Calculated properties

At the HSE06, with r²SCAN's spin-orbit correction level, ternary skutterudite Rh₂Ge₃S₃ shows a computed photodiode E_g of 1.13 eV.
As measured, CuAlSe2 (I-42d) has a bulk modulus of 84 GPa (chalcopyrite). At the DFT (r2SCAN) level, chalcopyrite CuAlSe2 [I-42d] shows a B_0 of 72 GPa.
According to DFT (r2SCAN), CaCu₂Si₂ (112) [I4/mmm, No. 139] has a workfunction of 4.28 eV.
At the DFT (r2SCAN) level, CaBr4 [C2/m] shows a mass density of 3.37 g cm⁻³ and an energy of cohesion of 2.84 eV per atom.
Experiment gives Zn2V2O7 (C2/c) a static permittivity of 9.67 (polycrystal, microwave dielectric measurement). According to DFT (r2SCAN), alpha-Zn₂V₂O₇ has a static ε_r of 9.4.
When AgGaSe2 (I-42d) is measured, the formation enthalpy is -239.4 kJ/mol (298 K, EMF). At the r²SCAN+rVV10 level, chalcopyrite AgGaSe₂ shows an enthalpy of formation of -0.52 eV per atom.
According to DFT (r2SCAN), NdPd₂O₄ (101) [I4₁/a, No. 88] has a surface energy σ of 1.46 J/m^2.
At the HSE06 with spin-orbit coupling level, Sc2ZrTe4 [C2/m] shows a HSE06 band gap including spin–orbit coupling of 0.00 eV and an E_inv (HSE06, negative for inverted bands) of 0.73 eV.
At the hybrid DFT (HSE06) level, KTlSiSe₃ [C2/m, No. 12] shows a computed bandgap of 2.41 eV.
At the r²SCAN+rVV10 level, La₄Ge₂I₃ [P3̄m1, No. 164] shows a modulus of elasticity in shear of 16 GPa and an E-modulus of 41 GPa.
At the r²SCAN+rVV10 level, AgCd₂InSe₄ [Pmn2₁, No. 31] shows a B_0 of 54 GPa.
At the DFT (r2SCAN) level, CsPN2 [C2/c] shows an enthalpy of formation of -0.68 eV per atom.
According to DFT (r2SCAN), SmPdZn (112̄0) [P6̄2m, No. 189] has a surface energy σ of 1.19 J/m^2.
At the hybrid DFT (HSE06) level, KNa2VO4 [I-42m] shows a maximum phonon frequency ω_max at Γ (HSE06, no NAC) of 859 cm^-1, a HSE06 I_IR of the most intense line of 2024 km/mol per formula unit, a ΣI_IR/V (all modes, HSE06) of 31.09 km/mol per Å³, a HSE06-calculated ratio of the strongest infrared line's strength to the summed strength of all lines of 53 % and a ν (strongest IR line, HSE06) of 808 cm^-1.
At the the bands' velocities (r²SCAN, with PBEsol's spin-orbit correction) level, HfGe2 [Cmcm] shows a r2SCAN plasma energy including any spin-orbit correction of 3.59 eV.
According to DFT (r2SCAN), Mg₃CdSe₄ [Pmn2₁, No. 31] has a modulus of elasticity in shear of 17 GPa and an E-modulus of 45 GPa.
At the r²SCAN+rVV10 level, NbSe₅ [Cmcm, No. 63] shows an enthalpy of formation of -0.48 eV per atom.
At the Boltzmann equation in r²SCAN+rVV10 level, CuInTeS [I2₁2₁2₁, No. 24] shows an off-diagonal share of the lattice thermal conductivity at 300 K from r2SCAN Boltzmann transport of 1.45 %, a r2SCAN Boltzmann-transport lattice thermal conductivity anisotropy (highest/lowest direction) at 300 K of 1.33, a r2SCAN BTE phonon thermal conductivity κ_ph in the direction of poorest heat conduction at 300 K of 4.57 W/(m K), a mean phonon Γ/ω (r2SCAN+vdW, 300 K) of 1.9 % and a lattice thermal conductivity (κ_xx + κ_yy + κ_zz)/3 at 300 K (r2SCAN, BTE) of 5.48 W/(m K).
According to r²SCAN+rVV10, Si₂Te [Cmcm, No. 63] has a modulus of elasticity in shear of 22 GPa and an E-modulus of 54 GPa.
At the DFT (r2SCAN) level, YTaGe [P4/nmm, No. 129] shows a modulus of elasticity in shear of 62 GPa and an E-modulus of 158 GPa.
According to hybrid DFT (HSE06), Ca₂HgCdS₄ [I4̄2m, No. 121] has a volume of 28.3 Å3/atom.
According to r²SCAN with independent particles and HSE06's gap, at long wavelengths, Ag₂HgSiSeS₃ [Cm, No. 8] (gap: HSE06, wavelength: 589, thickness: 500) has a long-wavelength refractive index (IPA) of 2.582 and a long-wavelength birefringence in the independent-particle approximation of 0.091.
In experiments on Ga3AlN4 (alloy, P63mc), the band gap is 3.95 eV (film, 106 nm, 300 K, spectroscopic ellipsometry). According to hybrid DFT (HSE06), Ga₃AlN₄ [Cm, No. 8] has a computed bandgap of 3.71 eV.
According to DFT (r2SCAN), HfPtAl [P-62m] has a volume of 17.4 Å3/atom.